Li8TeO3 [Pm-3m]; DFT (PBEsol) (remark: doubtful); directionally averaged hole effective mass (harmonic mean): 1.052 m_0
NaNCO [R3m, #160], at 2.5 GPa; SCAN (remark: doubtful: the cell isn't fully relaxed); directionally averaged hole effective mass (harmonic mean): 2.081 m_0
antifluorite sodium monosulfide [Fm-3m, #225]; DFT (PBEsol) (remark: doubtful); directionally averaged hole effective mass (harmonic mean): 0.943 m_0
cooperite (platinous sulfide), uniaxial strain ∥ [001]: -2.25%; DFT-LDA (remark: doubtful); directionally averaged hole effective mass (harmonic mean): 0.343 m_0
dolomite MgCaC2O6, biaxially strained by -1% in the (0001) plane; DFT (PBEsol) (remark: doubtful); directionally averaged hole effective mass (harmonic mean): 3.901 m_0
zircon-type lutetium vanadate; r2SCAN meta-GGA; directionally averaged hole effective mass (harmonic mean): 6.862 m_0
InP (indium monophosphide), uniaxial strain ∥ [110]: -1.2%; DFT (PBEsol); directionally averaged hole effective mass (harmonic mean): 0.112 m_0; Hill shear modulus: 32.25 GPa; VRH-averaged elastic modulus E: 83.66 GPa; total energy per atom referenced to zero strain: 1.093 meV per atom; uniaxial stress (tension positive): -1.113 GPa [observed: unstrained InP (F-43m): hole mass = 0.64 m_e (weighted average), shear modulus = 34.3 GPa (isotropic average of measured elastic constants), Young's modulus = 89 GPa]
NaZnF3 (sodium trifluorozincate) [Pm-3m, #221]; r2SCAN meta-GGA (remark: doubtful); directionally averaged hole effective mass (harmonic mean): 1.298 m_0
AlBP2 [P3m1]; DFT (PBEsol) (remark: doubtful: the gap is so narrow that the bands may be inverted); directionally averaged hole effective mass (harmonic mean): 0.408 m_0
AlSrGeH [P3m1, #156]; DFT (PBEsol); directionally averaged hole effective mass (harmonic mean): 0.583 m_0; Hill shear modulus: 42.28 GPa; VRH-averaged elastic modulus E: 100.1 GPa; C11: 145.1 GPa; C12: 38.87 GPa
Al2PSb [P-4m2], -0.75% uniaxial strain along [001]; DFT (PBEsol); directionally averaged hole effective mass (harmonic mean): 0.236 m_0; Hill shear modulus: 35.97 GPa; VRH-averaged elastic modulus E: 91.74 GPa; C11: 123.8 GPa; C12: 29.90 GPa
zinc-blende cadmium monosulfide, at 4 GPa; DFT (PBEsol); directionally averaged hole effective mass (harmonic mean): 0.282 m_0; Hill shear modulus: 14.51 GPa; VRH-averaged elastic modulus E: 41.05 GPa; C11: 89.76 GPa; C12: 74.78 GPa [observed: CdS (P63mc) at ambient pressure: shear modulus = 15 GPa, Young's modulus = 45 GPa; CdS (wurtzite, zincblende) at ambient pressure: hole mass = 0.8 m_e (300 K)]